Simulation summary

Ta2HfTi2Si5 (No. 160); PBE+SOC (remark: doubtful: it includes the strain energy of another functional's geometry); formation energy from the elements -0.3 eV/atom
Al3As2Sb (Imm2); PET-MAD-S 1.6+D3(BJ) (machine-learned potential); polycrystalline shear modulus in the Voigt-Reuss-Hill approximation 35.11 GPa; VRH-averaged elastic modulus E 88.68 GPa
Sr4AlGa3Si4H4 (P3m1); GGA-PBE (remark: doubtful: it includes the strain energy of another functional's geometry); formation energy from the elements -0.4 eV/atom
Mo2W2Se7Te (No. 6); LDA; orientationally averaged effective hole mass (harmonic average) 1.018 m_0
ZnMgO2 (No. 156), +1.6% equibiaxial strain in (0001); GGA-PBE; average volume per atom 12 Å³/atom
Ga4TeSe3 (No. 156); GGA-PBE; orientationally averaged effective hole mass (harmonic average) 0.149 m_0
Na3ScAs2 (Cmmm), at 4 GPa; PW91; near-Fermi-level density of states (DOS, window half-width ≈ 0.2 eV) 0.322 states/eV per atom
GeMnAlO4 (No. 62); PBE+U; average volume per atom 12 Å³/atom
FeCo2Ni (P4/mmm); GGA-PBE; net magnetic moment μ 1.5 Bohr magnetons per atom
Nb2WV2C5 (No. 166), +2% equibiaxial strain in (0001); GGA-PBEsol; unit-cell parameter a 3.111 angstrom; lattice parameter c 36.51 angstrom; density ρ 8.652 g/cm³; mean nearest-neighbour distance 2.156 angstrom; shortest C nearest-neighbour distance 2.119 angstrom; maximum distance from C to its first-shell neighbors 2.222 angstrom
In2AlP3 (I-4m2); PET-OMAD-S (machine-learned potential); lowest optical phonon frequency at Γ (imaginary shown as negative) 63.80 cm^-1
B2 AlRu (No. 221); LDA; Poisson's ratio from the Hill-averaged bulk and shear moduli 0.280; longitudinal sound velocity v_l (polycrystalline) 6.908 km/s; S-wave velocity of the polycrystalline material 3.821 km/s; Debye temperature Θ_D from the average sound velocity 539.8 K; vs lab value: Poisson's ratio 0.28 (polycrystal, experimental column of Table 8)
Zr2Si3C3Sn2 (No. 156), pressurized to 4 GPa; r²SCAN; volumetric change -3.171 %
rocksalt LaN (No. 225); GGA-PBE; average volume per atom 19 Å³/atom; vs lab value: volume 18.62 Å³/atom (diffraction)
SnCdO2 (No. 99); rev-vdW-DF2; average volume per atom 17 Å³/atom
NaSbTe2 (No. 156); HSE06@PBE; computed electronic band gap 0.7 eV; vs lab value: NaSbTe2 (alloy, Fm-3m): band gap 0.47 eV
HfTi2N3 (I4/mmm); GGA-PBE; unit-cell parameter a 3.091 angstrom; lattice parameter c 13.12 angstrom; density ρ 8.377 g/cm³; mean nearest-neighbour distance 2.106 angstrom; shortest Hf nearest-neighbour distance 2.186 angstrom; maximum distance from Hf to its first-shell neighbors 2.202 angstrom
wurtzite GaP; GGA-PBE; Debye temperature Θ_D from the average sound velocity 426.1 K; vs lab value: GaP (sphalerite, F-43m): Debye temperature 446 K
MoTi2NbN4 (No. 123), pressurized to 2 GPa; GGA-PBE; near-Fermi-level density of states (DOS, window half-width ≈ 0.2 eV) 0.529 states/eV per atom
Cd2Mg2Se3Te (No. 156); GGA-PBE (remark: doubtful); static relative permittivity 9
ScGaB2N4 (P-42m); r²SCANh; computed E_g^dir 3.725 eV
SnSiC2 (R3m); GGA-PBEsol; lowest optical phonon frequency at Γ (imaginary shown as negative) 167.2 cm^-1
SrPbGe2O6 (No. 123); GGA-PBE (remark: without LO-TO splitting); maximum zone-center phonon frequency (no LO-TO splitting) 635 cm^-1
HfSiO4 (No. 65), +0.75% axial strain in the [001] direction; HSE06@PBE; computed electronic band gap 3.7 eV; vs lab value: unstrained HfSiO4 (amorphous): band gap 6.0 eV
rutile TaO2; GGA-PBE; near-Fermi-level density of states (DOS, window half-width ≈ 0.2 eV) 0.408 states/eV per atom
VHfSe4 (No. 7), +1.5% equibiaxial strain in (001); SevenNet-l3i5 (machine-learned potential); E_strained − E_unstrained 2.789 meV per atom; average in-plane stress (σ_xx + σ_yy)/2 (tensile > 0) 1.319 GPa
Ge4SSe3 (No. 6), +2.4% equibiaxial strain in (001); rev-vdW-DF2; unit-cell parameter a 8.935 angstrom; length of lattice vector b 3.932 angstrom; lattice parameter c 10.80 angstrom; density ρ 4.899 g/cm³; mean nearest-neighbour distance 2.545 angstrom; shortest Se nearest-neighbour distance 2.572 angstrom
half-Heusler BiCoZr, +1.5% axial strain in the [110] direction; GGA-PBEsol; E_strained − E_unstrained 2.116 meV per atom; uniaxial tensile stress (negative in compression) 2.385 GPa
HfZrCa2O6 (No. 160); GGA-PBE; lowest optical phonon frequency at Γ (imaginary shown as negative) -195.8 cm^-1; mean clamped-ion dielectric constant 4.285; direction-averaged n(0) 2.070; linear birefringence (e-ray index minus o-ray index) -0.025
AlLaSi (No. 109), +2% equibiaxial strain in (001); r²SCAN; E_strained − E_unstrained 8.504 meV per atom; average in-plane stress (σ_xx + σ_yy)/2 (tensile > 0) 2.979 GPa
Co4FeCrGe2 (No. 166), +2% equibiaxial strain in (0001); GGA-PBEsol; average volume per atom 12 Å³/atom
LiNaAsPN4 (No. 82), -1.5% axial strain in the [001] direction; GGA-PBEsol; average volume per atom 11 Å³/atom